Relaxed structures from a DFT study of Mn on Mg's site in MgF2 (P42/mnm)

They can include metastable forms and reference structures, such as a clean host or a free molecule. Learned potentials proposed many of the starting structures, and made any amorphous part.

A periodic cell (F128Mg63Mn, atomic moments summing to 4.8 μB), relaxed in r2SCAN:
192
Lattice="-9.2388 -9.2388 0 9.2388 -9.2388 0 0 -9.2388 12.1788" pbc="T T T"
F -1.392 -15.276 0
Mg 0.003 -13.864 0
F -3.221 -12.46 0
F 1.399 -12.461 0
F 7.776 -10.698 0.001
F -6.034 -10.629 0
F -1.399 -10.639 0
F 3.219 -10.64 0
Mg -4.622 -9.234 0
Mg 0 -9.239 0
Mg 4.622 -9.243 0
F -7.776 -7.779 -0.001
F -3.219 -7.838 0
F 1.399 -7.838 0
F 6.034 -7.849 0
F -6.003 -6.004 0
F -1.399 -6.016 0
F 3.22 -6.018 0
Mg -4.619 -4.619 0
Mg -0.003 -4.613 0
Mg 4.62 -4.619 0
F -3.236 -3.235 0
F 1.392 -3.201 0
Mn 0 0 0
Mg -2.325 -16.155 1.536
Mg 2.333 -16.146 1.539
F -3.715 -14.764 1.521
F 0.914 -14.764 1.528
F -5.525 -12.952 1.522
F -0.913 -12.952 1.519
F 3.709 -12.949 1.527
Mg -6.914 -11.561 1.536
Mg 6.905 -11.57 1.539
Mg -2.31 -11.549 1.521
Mg 2.309 -11.55 1.521
F -3.711 -10.15 1.52
F 5.521 -10.154 1.529
F 0.91 -10.15 1.519
F -5.523 -8.324 1.529
F -0.91 -8.328 1.519
F 3.71 -8.327 1.52
Mg -2.309 -6.927 1.522
Mg 2.31 -6.928 1.521
F -3.709 -5.529 1.527
F 0.912 -5.525 1.52
F -0.915 -3.713 1.529
F -0.941 -17.538 1.637
F -8.299 -10.179 1.637
Mg -0.002 -13.856 3.047
Mg 4.619 -13.859 3.05
F -3.22 -12.459 3.043
F 1.398 -12.458 3.043
F -1.4 -10.639 3.041
F 3.218 -10.638 3.043
Mg -4.616 -9.24 3.047
Mg 0 -9.239 3.038
Mg 4.616 -9.237 3.048
F -3.218 -7.839 3.043
F 1.399 -7.838 3.041
F -1.398 -6.019 3.044
F 3.219 -6.019 3.043
Mg 0.002 -4.62 3.047
Mg -0.001 -18.478 3.095
F -3.239 -17.066 3.058
F 1.405 -17.073 3.052
F 3.226 -15.253 3.061
F -1.413 -15.241 3.057
Mg -4.62 -13.858 3.051
F -7.825 -12.476 3.057
F 6.013 -12.465 3.061
F -6 -10.651 3.058
F 7.831 -10.643 3.053
F 0.913 -19.391 4.597
F -0.914 -17.564 4.597
F 3.709 -17.568 4.569
Mg -2.313 -16.165 4.575
Mg 2.309 -16.169 4.576
F -3.711 -14.766 4.571
F 0.909 -14.769 4.569
F 5.53 -14.769 4.568
F -5.527 -12.95 4.572
F -0.908 -12.944 4.569
F 3.709 -12.948 4.568
F 8.33 -12.946 4.569
Mg -6.926 -11.551 4.575
Mg -2.31 -11.549 4.564
Mg 2.31 -11.55 4.564
Mg 6.929 -11.548 4.576
F -3.705 -10.147 4.569
F 0.911 -10.15 4.555
F 5.529 -10.147 4.569
F -0.911 -8.327 4.556
F 3.705 -8.33 4.569
Mg -2.31 -6.928 4.564
Mg 2.31 -6.929 4.564
F 0.908 -5.533 4.569
F -1.399 -19.877 6.097
Mg 0 -18.477 6.11
F -3.222 -17.076 6.095
F 1.399 -17.079 6.097
F -6.019 -15.257 6.086
F -1.401 -15.255 6.094
F 3.22 -15.258 6.093
Mg -4.619 -13.858 6.091
Mg 0 -13.858 6.09
Mg 4.619 -13.858 6.088
F -7.838 -12.461 6.095
F -3.22 -12.458 6.086
F 1.401 -12.461 6.085
F 6.019 -12.459 6.093
F -6.016 -10.64 6.095
F -1.399 -10.637 6.082
F 3.223 -10.64 6.084
Mg -4.619 -9.239 6.09
Mg 0 -9.239 6.069
Mg 4.619 -9.239 6.09
F -3.222 -7.837 6.084
F 1.399 -7.839 6.082
F -1.401 -6.016 6.084
Mg 0 -4.619 6.09
F -0.908 -22.183 7.61
Mg -2.31 -20.787 7.615
Mg 2.31 -20.788 7.615
F -3.705 -19.386 7.61
F 0.911 -19.389 7.623
F -5.529 -17.569 7.61
F -0.911 -17.567 7.623
F 3.705 -17.57 7.61
Mg -6.929 -16.169 7.603
Mg -2.31 -16.167 7.614
Mg 2.31 -16.167 7.615
Mg 6.926 -16.165 7.604
F -8.33 -14.77 7.61
F -3.709 -14.768 7.611
F 0.908 -14.772 7.61
F 5.527 -14.766 7.607
F 3.711 -12.95 7.608
F -5.53 -12.948 7.611
F -0.909 -12.947 7.61
Mg 2.313 -11.551 7.604
Mg -2.309 -11.547 7.603
F 0.914 -10.152 7.582
F -3.709 -10.148 7.61
F -0.913 -8.325 7.582
Mg -0.002 -23.096 9.132
F -3.22 -21.698 9.136
F 1.398 -21.698 9.136
F -1.399 -19.878 9.139
F 3.218 -19.877 9.136
Mg -4.616 -18.479 9.131
Mg 0 -18.477 9.141
Mg 4.616 -18.477 9.132
F -7.831 -17.073 9.126
F -3.218 -17.078 9.136
F 1.4 -17.077 9.138
F 6 -17.065 9.121
F -6.013 -15.251 9.118
F -1.398 -15.258 9.136
F 3.22 -15.257 9.136
F 7.825 -15.24 9.122
Mg -4.619 -13.857 9.129
Mg 0.002 -13.86 9.132
Mg 4.62 -13.858 9.128
F -3.226 -12.463 9.118
F 1.413 -12.476 9.122
F 3.239 -10.65 9.121
F -1.405 -10.644 9.127
Mg 0.001 -9.239 9.084
F 8.299 -17.537 10.542
F 0.941 -10.178 10.542
Mg 6.914 -16.155 10.643
Mg -6.905 -16.146 10.64
Mg -2.333 -11.57 10.64
Mg 2.325 -11.561 10.643
F 0.915 -24.003 10.65
F -0.912 -22.191 10.659
F 3.709 -22.187 10.652
Mg -2.31 -20.788 10.658
Mg 2.309 -20.789 10.657
F -3.71 -19.389 10.659
F 0.91 -19.388 10.66
F 5.523 -19.393 10.65
F -5.521 -17.562 10.65
F -0.91 -17.566 10.66
F 3.711 -17.566 10.659
Mg -2.309 -16.167 10.657
Mg 2.31 -16.167 10.658
F -3.709 -14.767 10.652
F 0.913 -14.764 10.66
F 5.525 -14.764 10.657
F -0.914 -12.952 10.651
F 3.715 -12.952 10.658

A periodic cell (F128Mg63Mn, charge +2, atomic moments summing to 2.9 μB), relaxed in r2SCAN:
192
Lattice="-9.2388 -9.2388 0 9.2388 -9.2388 0 0 -9.2388 12.1788" pbc="T T T"
F -1.383 -15.295 0.001
Mg 0.003 -13.847 0
F -3.223 -12.464 0
F 1.415 -12.48 0
F 6.058 -12.416 0
F 3.239 -10.654 0
F -6.053 -10.623 0
F -1.402 -10.645 0
Mg -4.603 -9.238 0
Mg 0 -9.239 0
Mg 4.603 -9.24 0
F -7.95 -7.952 0.002
F 6.053 -7.855 0
F -3.239 -7.824 0
F 1.402 -7.833 0.001
F -6.058 -6.061 0
F -1.415 -5.998 0
F 3.223 -6.014 0
Mg -4.619 -4.619 0
Mg -0.003 -4.631 0
Mg 4.619 -4.619 0
F 1.383 -3.182 0
Mn 0 0 0
F -0.857 -17.622 1.369
F -8.384 -10.096 1.369
Mg -2.379 -16.1 1.516
F -3.727 -14.751 1.521
F 0.906 -14.815 1.505
F -5.512 -12.966 1.521
F -0.917 -12.977 1.523
F 3.719 -12.959 1.521
Mg -6.86 -11.616 1.516
Mg -2.307 -11.549 1.518
Mg 2.311 -11.55 1.52
F -3.734 -10.157 1.523
F 0.915 -10.154 1.511
F 5.574 -10.142 1.504
F -5.573 -8.336 1.505
F -0.916 -8.324 1.511
F 3.735 -8.32 1.522
Mg -2.31 -6.927 1.52
Mg 2.308 -6.928 1.518
F -3.719 -5.519 1.521
F 0.918 -5.499 1.521
F -0.906 -3.661 1.504
Mg 2.369 -16.113 1.591
Mg 6.87 -11.604 1.592
F -3.16 -17.111 3.014
F 1.374 -17.104 3.007
F -1.366 -15.32 3.014
Mg 0.004 -13.863 3.046
F -3.223 -12.463 3.034
F 1.412 -12.481 3.032
F -7.873 -12.396 3.014
F 3.241 -10.65 3.033
F -6.078 -10.606 3.015
F -1.401 -10.642 3.032
F 7.863 -10.612 3.008
Mg -4.621 -9.237 3.046
Mg 0 -9.238 3.02
Mg 4.622 -9.24 3.046
F -3.24 -7.827 3.033
F 1.401 -7.835 3.032
F -1.411 -5.997 3.032
F 3.224 -6.014 3.033
Mg -0.003 -4.614 3.045
F 3.223 -15.257 3.093
Mg -4.619 -13.858 3.059
Mg 4.619 -13.859 3.067
F 6.016 -12.461 3.092
Mg 0 -18.478 3.17
Mg -2.309 -11.55 4.549
F 0.915 -10.154 4.535
F -0.915 -8.324 4.536
Mg 2.31 -6.927 4.549
F 0.913 -19.39 4.602
F -0.913 -17.566 4.603
F 3.688 -17.578 4.561
Mg -2.314 -16.165 4.585
Mg 2.306 -16.173 4.604
F -3.703 -14.774 4.554
F 0.901 -14.791 4.561
F 5.53 -14.768 4.577
F -0.917 -12.965 4.557
F -5.535 -12.942 4.554
F 3.709 -12.949 4.577
F 8.338 -12.925 4.561
Mg -6.925 -11.552 4.585
Mg 2.312 -11.552 4.556
Mg 6.932 -11.544 4.604
F -3.724 -10.156 4.558
F 5.551 -10.139 4.561
F 3.725 -8.321 4.558
Mg -2.312 -6.926 4.556
F 0.918 -5.511 4.557
Mg 0.001 -9.239 6.028
F 1.398 -21.697 6.097
F -1.395 -19.873 6.107
F 3.22 -19.876 6.097
F -3.22 -17.08 6.097
F 1.395 -17.083 6.106
F -6.019 -15.258 6.072
F -1.398 -15.258 6.097
F 3.219 -15.259 6.108
Mg -4.619 -13.858 6.083
Mg 0 -13.858 6.09
Mg 4.619 -13.859 6.096
F -3.219 -12.457 6.072
F 1.398 -12.459 6.083
F 6.02 -12.458 6.107
F -1.395 -10.634 6.073
F 3.22 -10.637 6.082
Mg -4.619 -9.239 6.09
Mg 4.62 -9.239 6.09
F -3.22 -7.84 6.083
F 1.396 -7.843 6.072
F -1.398 -6.019 6.083
Mg 0 -4.619 6.09
Mg 0 -18.478 6.152
F -0.917 -22.206 7.623
Mg -2.31 -20.79 7.63
Mg 2.312 -20.79 7.623
F -3.725 -19.396 7.621
F 0.915 -19.393 7.643
F -5.551 -17.578 7.619
F -0.915 -17.563 7.644
F 3.725 -17.56 7.621
Mg -6.932 -16.172 7.575
Mg -2.312 -16.165 7.623
Mg 2.309 -16.167 7.63
Mg 6.926 -16.164 7.595
F -8.338 -14.791 7.618
F -3.709 -14.768 7.603
F 0.917 -14.751 7.622
F 5.535 -14.775 7.625
F -5.53 -12.948 7.603
F -0.901 -12.925 7.618
F 3.703 -12.942 7.625
Mg 2.314 -11.552 7.594
Mg -2.306 -11.544 7.575
F 0.914 -10.151 7.576
F -3.688 -10.139 7.618
F -0.913 -8.326 7.577
Mg 0.001 -9.239 9.009
Mg 0.003 -23.103 9.134
F -3.224 -21.703 9.146
F 1.411 -21.72 9.147
F -1.401 -19.881 9.147
F 3.24 -19.889 9.147
Mg -4.621 -18.476 9.133
Mg 4.622 -18.48 9.133
F -3.241 -17.066 9.147
F 1.401 -17.075 9.147
F -6.016 -15.256 9.087
F 3.224 -15.253 9.146
F -1.411 -15.236 9.147
Mg -4.619 -13.858 9.112
Mg -0.004 -13.853 9.133
Mg 4.619 -13.858 9.121
F -3.223 -12.46 9.086
Mg 0 -18.478 9.16
F -7.863 -17.105 9.171
F 6.078 -17.11 9.165
F 7.873 -15.32 9.166
F 1.366 -12.397 9.165
F -1.374 -10.612 9.172
F 3.161 -10.606 9.165
Mg -6.87 -16.113 10.588
Mg -2.369 -11.603 10.588
F 0.906 -24.055 10.675
F -0.917 -22.217 10.658
F 3.719 -22.198 10.659
Mg -2.308 -20.789 10.661
Mg 2.31 -20.789 10.659
F -3.734 -19.397 10.657
F 0.916 -19.392 10.668
F 5.573 -19.381 10.674
F -5.574 -17.575 10.675
F -0.915 -17.563 10.668
F 3.735 -17.559 10.657
Mg -2.31 -16.167 10.659
Mg 2.308 -16.168 10.661
Mg 6.86 -16.1 10.664
F -3.719 -14.757 10.658
F 5.512 -14.75 10.659
F 0.917 -14.739 10.657
F 3.727 -12.966 10.659
F -0.906 -12.901 10.674
Mg 2.379 -11.617 10.663
F 8.384 -17.621 10.81
F 0.857 -10.095 10.81
F -1.288 -10.526 12.177

A periodic cell (F52Mg25Mn, charge +2, net moment 3 μB), relaxed in HSE06:
78
Lattice="9.2388 0 -3.0447 0 4.6194 -9.1341 4.6194 9.2388 0" pbc="T T T"
F 8.388 5.47 -10.829
Mg 6.842 7.016 -10.663
F 10.18 8.289 -10.674
F 10.169 12.945 -10.673
F 8.383 10.099 -10.64
Mg 11.491 11.499 -10.585
F 6.062 6.001 -9.169
F 10.622 5.993 -9.177
F 7.873 7.773 -9.168
F 12.472 12.482 -9.164
Mn 0.002 4.619 -9.134
Mg 4.648 4.612 -9.139
F 1.28 5.895 -9.138
F 3.181 7.804 -9.143
Mg 9.28 9.17 -9.121
Mg 4.594 9.252 -9.139
F 10.643 10.614 -9.087
F 6.023 10.655 -9.14
F 7.844 12.449 -9.145
Mg 9.239 4.616 -9.03
F 5.477 13.004 -7.788
F 3.693 5.532 -7.65
F 5.533 3.707 -7.603
F 8.314 5.508 -7.585
Mg 6.928 6.931 -7.606
Mg 2.379 6.968 -7.559
F 5.522 8.334 -7.647
F 10.17 8.297 -7.591
F 8.371 10.092 -7.614
F 3.7 10.175 -7.633
F 12.966 10.175 -7.634
Mg 7.03 11.463 -7.635
Mg 11.548 11.553 -7.585
F 3.175 3.25 -6.138
Mg 4.601 4.646 -6.107
Mg 9.225 4.602 -6.054
F 6.01 6.031 -6.093
F 10.631 5.997 -6.116
F 7.853 7.826 -6.085
F 3.232 7.861 -6.062
Mg 9.262 9.211 -6.071
Mg 4.638 9.256 -6.124
F 6.005 10.686 -6.141
F 7.857 3.171 -6.037
F 10.688 10.608 -6.04
Mg 2.315 2.304 -4.593
F 5.491 3.766 -4.564
F 3.693 5.561 -4.587
Mg 2.312 6.929 -4.567
Mg 6.935 6.926 -4.572
Mg 11.484 6.889 -4.619
F 5.549 8.35 -4.594
F 8.33 10.151 -4.576
Mg 6.833 2.394 -4.543
F 0.897 3.682 -4.544
F 10.163 3.682 -4.546
F 8.341 5.524 -4.531
F 10.169 8.326 -4.528
F 8.386 0.853 -4.391
F 3.22 3.244 -3.092
Mg 4.582 4.687 -3.057
Mg 4.624 9.241 -3.149
F 1.391 1.376 -3.014
F 6.019 1.409 -3.034
F 7.84 3.203 -3.038
Mg 9.269 4.606 -3.039
F 5.99 6.085 -3.01
F 10.682 6.053 -3.035
F 3.241 7.864 -3.001
F 7.801 7.857 -3.009
F 12.583 7.962 -3.041
Mg 9.215 9.245 -3.039
Mg 2.371 2.358 -1.593
F 3.694 0.912 -1.505
F 5.479 3.758 -1.538
F 3.683 5.569 -1.504
Mg 7.021 6.842 -1.515
F 5.475 8.388 -1.349

A periodic cell (F52Mg25Mn, charge +1, net moment 4 μB), relaxed in HSE06 with forces of up to 0.15 eV/Å left:
78
Lattice="9.2388 0 -3.0447 0 4.6194 -9.1341 4.6194 9.2388 0" pbc="T T T"
F 8.34 5.518 -10.658
F 10.162 8.308 -10.667
F 10.168 12.952 -10.665
Mg 6.899 6.959 -10.649
F 8.357 10.136 -10.649
Mg 11.521 11.524 -10.608
Mg 4.631 4.615 -9.134
Mg 9.239 4.618 -9.072
F 1.297 5.913 -9.136
F 6.024 6.018 -9.14
F 10.636 6.014 -9.147
F 3.182 7.804 -9.138
F 7.844 7.824 -9.14
Mg 4.61 9.235 -9.139
Mg 9.251 9.211 -9.124
F 10.638 10.625 -9.112
F 6.011 10.657 -9.14
F 7.827 12.464 -9.142
F 12.46 12.462 -9.14
F 0.898 3.722 -7.622
F 5.527 3.708 -7.611
F 3.688 5.526 -7.629
F 8.323 5.523 -7.593
Mg 6.927 6.931 -7.606
Mg 2.343 6.95 -7.572
F 5.517 8.329 -7.629
F 10.157 8.315 -7.603
F 8.342 10.131 -7.614
F 3.706 10.166 -7.631
F 12.955 10.16 -7.628
Mg 6.966 11.519 -7.617
Mg 11.546 11.55 -7.595
F 3.21 3.228 -6.105
F 7.844 3.206 -6.071
Mg 4.615 4.627 -6.095
Mg 9.232 4.609 -6.072
F 6.016 6.022 -6.091
F 10.638 6.004 -6.101
F 7.847 7.835 -6.087
F 3.225 7.853 -6.077
Mg 4.631 9.248 -6.106
Mg 9.248 9.23 -6.084
F 10.653 10.629 -6.073
F 6.019 10.652 -6.107
Mg 2.317 2.307 -4.583
Mg 6.897 2.339 -4.561
F 5.521 3.726 -4.565
F 3.706 5.543 -4.576
Mg 2.312 6.929 -4.567
Mg 6.936 6.926 -4.572
Mg 11.521 6.908 -4.606
F 5.54 8.335 -4.585
F 8.336 10.149 -4.567
F 12.964 10.136 -4.556
F 0.908 3.697 -4.55
F 10.157 3.692 -4.548
F 8.346 5.528 -4.549
F 10.175 8.332 -4.549
F 3.225 3.232 -3.066
Mg 4.612 4.647 -3.054
Mg 4.624 9.239 -3.106
F 1.403 1.395 -3.038
F 6.036 1.394 -3.036
F 7.852 3.201 -3.038
Mg 9.253 4.622 -3.039
F 6.019 6.033 -3.038
F 10.681 6.053 -3.04
F 3.227 7.843 -3.031
F 7.839 7.839 -3.038
F 12.566 7.944 -3.042
Mg 9.232 9.242 -3.044
Mg 2.342 2.333 -1.571
F 3.694 0.906 -1.513
F 5.506 3.721 -1.529
F 3.701 5.549 -1.511
Mg 6.964 6.899 -1.529
F 5.523 8.339 -1.521
Mn 0.002 0 0

A periodic cell (F52Mg25Mn, net moment 5 μB), relaxed in HSE06 with forces of up to 0.13 eV/Å left:
78
Lattice="9.2388 0 -3.0447 0 4.6194 -9.1341 4.6194 9.2388 0" pbc="T T T"
F 8.329 10.133 -10.651
F 8.305 5.555 -10.556
Mg 6.912 6.939 -10.643
F 10.152 8.324 -10.648
Mg 11.522 11.523 -10.647
F 10.141 12.941 -10.647
Mn 0.003 4.619 -9.133
Mg 4.614 4.627 -9.133
Mg 9.239 4.619 -9.09
F 5.999 6.035 -9.124
F 10.649 6.026 -9.133
F 1.461 6.072 -9.135
F 3.244 7.864 -9.134
F 7.825 7.852 -9.125
Mg 9.239 9.226 -9.128
Mg 4.629 9.258 -9.138
F 10.631 10.629 -9.125
F 6.014 10.666 -9.134
F 7.822 12.473 -9.135
F 12.448 12.453 -9.135
F 5.523 3.712 -7.619
F 3.713 5.533 -7.604
F 8.327 5.534 -7.592
Mg 6.925 6.932 -7.609
Mg 2.339 6.953 -7.603
F 5.534 8.342 -7.617
F 10.148 8.324 -7.608
F 8.332 10.142 -7.614
F 3.712 10.152 -7.61
F 12.951 10.156 -7.633
Mg 6.95 11.54 -7.6
Mg 11.543 11.551 -7.612
F 0.937 3.684 -7.509
F 3.242 3.209 -6.079
F 7.821 3.234 -6.096
Mg 4.625 4.62 -6.09
Mg 9.232 4.613 -6.08
F 6.021 6.02 -6.089
F 10.636 6.009 -6.097
F 3.228 7.848 -6.081
F 7.842 7.837 -6.089
Mg 4.63 9.244 -6.098
Mg 9.238 9.238 -6.088
F 6.042 10.624 -6.082
F 10.621 10.649 -6.1
F 12.926 10.173 -4.669
Mg 2.319 2.306 -4.566
Mg 6.912 2.318 -4.579
F 5.531 3.715 -4.564
F 10.151 3.706 -4.568
F 3.714 5.533 -4.57
F 8.329 5.515 -4.561
Mg 2.312 6.929 -4.567
Mg 6.938 6.926 -4.569
Mg 11.524 6.904 -4.575
F 5.536 8.324 -4.586
F 10.15 8.325 -4.574
F 8.34 10.146 -4.559
F 0.912 3.702 -4.545
F 3.232 3.228 -3.053
F 6.038 6.006 -3.053
F 7.864 7.822 -3.054
Mg 4.624 9.239 -3.089
F 1.415 1.404 -3.043
F 6.041 1.385 -3.043
F 7.849 3.19 -3.044
Mg 4.624 4.632 -3.05
Mg 9.234 4.6 -3.04
F 10.619 5.993 -3.044
F 3.214 7.832 -3.045
F 12.402 7.786 -3.043
Mg 9.249 9.231 -3.045
F 5.558 8.303 -1.623
F 3.723 0.916 -1.531
Mg 2.341 2.334 -1.531
F 5.533 3.724 -1.528
F 3.71 5.533 -1.53
Mg 6.951 6.918 -1.534

A periodic cell (F52Mg25Mn, charge -1, net moment 4 μB), relaxed in HSE06:
78
Lattice="9.2388 0 -3.0447 0 4.6194 -9.1341 4.6194 9.2388 0" pbc="T T T"
Mg 6.935 6.914 -10.65
F 8.327 10.151 -10.653
F 10.152 8.338 -10.632
Mg 11.533 11.539 -10.645
F 10.136 12.943 -10.637
F 8.287 5.565 -10.421
Mn 0.002 4.619 -9.133
Mg 4.603 4.633 -9.131
Mg 9.236 4.619 -9.06
F 5.975 6.05 -9.111
F 10.656 6.035 -9.103
F 1.489 6.09 -9.134
F 3.248 7.866 -9.134
F 7.808 7.875 -9.112
Mg 9.222 9.242 -9.128
Mg 4.629 9.259 -9.146
F 6.037 10.628 -9.136
F 10.624 10.633 -9.126
F 12.438 12.444 -9.104
F 7.856 12.454 -9.131
F 12.944 10.15 -7.665
F 5.525 3.718 -7.617
F 3.72 5.538 -7.587
F 8.328 5.541 -7.553
Mg 2.32 6.941 -7.603
Mg 6.924 6.93 -7.612
F 5.529 8.334 -7.617
F 10.142 8.331 -7.611
F 3.704 10.143 -7.614
F 8.322 10.154 -7.606
Mg 11.539 11.546 -7.606
Mg 6.922 11.567 -7.611
F 0.95 3.677 -7.378
F 3.266 3.194 -6.072
F 7.806 3.253 -6.1
Mg 4.63 4.614 -6.087
Mg 9.236 4.61 -6.062
F 6.025 6.018 -6.086
F 10.636 6.012 -6.091
F 3.227 7.846 -6.087
F 7.838 7.839 -6.092
Mg 4.627 9.247 -6.116
Mg 9.233 9.243 -6.091
F 6.057 10.604 -6.078
F 10.597 10.664 -6.106
F 12.913 10.18 -4.801
Mg 2.324 2.311 -4.572
Mg 6.941 2.29 -4.567
F 5.54 3.704 -4.572
F 10.159 3.715 -4.564
F 3.721 5.526 -4.568
F 8.335 5.524 -4.561
Mg 2.312 6.929 -4.567
Mg 6.939 6.927 -4.566
Mg 11.542 6.916 -4.575
F 5.535 8.316 -4.625
F 10.143 8.32 -4.591
F 8.337 10.139 -4.561
F 0.919 3.708 -4.513
F 1.425 1.414 -3.074
F 3.239 3.225 -3.053
Mg 4.641 4.616 -3.05
F 6.055 5.982 -3.066
F 3.207 7.822 -3.074
F 7.888 7.808 -3.067
Mg 4.628 9.238 -3.119
F 6.007 1.403 -3.047
F 7.826 3.23 -3.042
Mg 9.234 4.599 -3.032
F 10.615 5.991 -3.044
F 12.374 7.768 -3.044
Mg 9.259 9.224 -3.047
F 5.576 8.292 -1.757
F 3.726 0.915 -1.541
Mg 2.33 2.318 -1.533
F 5.536 3.707 -1.525
F 3.711 5.519 -1.546
Mg 6.928 6.944 -1.528

A periodic cell (F52Mg25Mn, charge +3), relaxed in HSE06:
78
Lattice="9.2388 0 -3.0447 0 4.6194 -9.1341 4.6194 9.2388 0" pbc="T T T"
F 8.399 5.458 -10.888
Mg 6.791 7.057 -10.656
F 10.194 8.257 -10.68
F 10.179 12.943 -10.681
F 8.412 10.066 -10.626
Mg 11.434 11.452 -10.539
F 6.06 6.004 -9.177
F 10.616 5.981 -9.209
F 7.88 7.744 -9.178
F 7.848 12.448 -9.154
F 12.472 12.494 -9.193
Mg 4.659 4.613 -9.141
F 1.223 5.841 -9.137
F 3.177 7.807 -9.15
Mg 9.292 9.123 -9.108
Mg 4.589 9.273 -9.145
F 6.025 10.675 -9.146
Mg 9.239 4.614 -8.963
F 10.633 10.587 -9.045
F 5.467 13.016 -7.846
F 3.677 5.532 -7.668
F 5.517 8.344 -7.666
F 12.977 10.201 -7.658
F 5.533 3.708 -7.603
F 8.295 5.495 -7.558
Mg 6.923 6.933 -7.6
F 10.176 8.273 -7.575
F 8.385 10.055 -7.615
F 3.693 10.199 -7.645
Mg 7.085 11.428 -7.643
Mg 11.542 11.555 -7.567
Mg 2.441 7.012 -7.525
F 3.168 3.26 -6.156
F 6.01 10.706 -6.165
Mg 4.595 4.658 -6.116
F 5.999 6.041 -6.096
F 10.619 5.968 -6.146
F 7.864 7.817 -6.082
Mg 9.269 9.2 -6.062
Mg 4.657 9.275 -6.144
F 7.854 3.151 -6.013
Mg 9.206 4.582 -6.034
F 3.243 7.889 -6.032
F 10.695 10.597 -6.022
Mg 11.422 6.845 -4.653
Mg 2.321 2.302 -4.611
F 5.479 3.802 -4.563
F 3.687 5.584 -4.603
Mg 2.312 6.929 -4.567
Mg 6.94 6.924 -4.578
F 5.568 8.363 -4.62
F 8.33 10.149 -4.575
Mg 6.779 2.428 -4.535
F 0.886 3.656 -4.52
F 10.17 3.658 -4.533
F 8.346 5.514 -4.512
F 10.186 8.325 -4.51
F 8.395 0.841 -4.332
Mg 4.625 9.243 -3.215
F 3.231 3.271 -3.134
Mg 4.571 4.734 -3.071
F 1.391 1.364 -2.985
F 6.015 1.409 -3.023
F 7.837 3.184 -3.032
Mg 9.274 4.584 -3.033
F 5.983 6.114 -3
F 10.686 6.05 -3.029
F 3.247 7.875 -2.969
F 7.803 7.854 -3.001
F 12.639 8.017 -3.041
Mg 9.204 9.244 -3.037
Mg 2.429 2.406 -1.639
F 5.451 3.792 -1.552
F 3.683 0.915 -1.498
F 3.669 5.6 -1.498
Mg 7.072 6.801 -1.522
F 5.463 8.4 -1.291
Mn 0.001 0 0

A periodic cell (F52Mg25Mn, charge +3, net moment 2 μB), relaxed in HSE06:
78
Lattice="9.2388 0 -3.0447 0 4.6194 -9.1341 4.6194 9.2388 0" pbc="T T T"
F 8.386 5.472 -10.831
Mg 6.846 7.013 -10.675
F 10.181 8.295 -10.668
F 10.172 12.951 -10.669
F 8.38 10.104 -10.646
Mg 11.491 11.505 -10.589
F 6.057 6.002 -9.17
F 10.621 5.998 -9.166
F 7.874 7.775 -9.168
F 12.472 12.483 -9.159
Mn 0.003 4.619 -9.134
Mg 4.638 4.613 -9.146
F 1.28 5.895 -9.136
F 3.186 7.796 -9.138
Mg 4.585 9.249 -9.14
Mg 9.273 9.181 -9.132
F 6.018 10.645 -9.135
F 10.636 10.622 -9.077
F 7.848 12.443 -9.132
Mg 9.236 4.621 -9.041
F 5.477 13.006 -7.786
F 5.544 3.722 -7.596
F 3.696 5.529 -7.637
F 8.309 5.516 -7.573
Mg 6.925 6.93 -7.637
Mg 2.366 6.964 -7.563
F 5.525 8.326 -7.628
F 10.162 8.3 -7.59
F 8.358 10.082 -7.606
F 3.692 10.17 -7.63
F 12.962 10.168 -7.623
Mg 7.01 11.463 -7.637
Mg 11.562 11.56 -7.59
F 3.178 3.231 -6.132
Mg 4.582 4.623 -6.106
Mg 9.245 4.589 -6.058
F 6.01 6.032 -6.09
F 10.629 6.003 -6.119
F 7.854 7.825 -6.088
F 3.233 7.855 -6.059
Mg 9.281 9.234 -6.072
Mg 4.618 9.268 -6.121
F 5.999 10.678 -6.135
F 7.864 3.179 -6.043
F 10.685 10.627 -6.046
Mg 2.301 2.297 -4.588
F 0.901 3.689 -4.555
F 5.505 3.775 -4.572
F 8.338 5.531 -4.55
F 3.701 5.557 -4.588
Mg 2.312 6.929 -4.567
Mg 11.496 6.893 -4.615
F 5.554 8.341 -4.605
F 8.319 10.136 -4.582
Mg 6.853 2.395 -4.541
F 10.171 3.687 -4.549
Mg 6.938 6.927 -4.541
F 10.167 8.328 -4.542
F 8.386 0.851 -4.392
F 3.227 3.235 -3.101
Mg 4.627 9.237 -3.137
F 1.391 1.374 -3.019
F 6.014 1.414 -3.046
F 7.845 3.212 -3.043
Mg 9.278 4.608 -3.038
Mg 4.59 4.676 -3.046
F 5.989 6.082 -3.01
F 10.677 6.061 -3.04
F 3.242 7.859 -3.012
F 7.806 7.856 -3.008
F 12.583 7.962 -3.041
Mg 9.224 9.244 -3.032
Mg 2.372 2.352 -1.589
F 3.691 0.907 -1.509
F 5.483 3.754 -1.532
F 3.682 5.562 -1.51
Mg 7.016 6.844 -1.503
F 5.477 8.386 -1.347
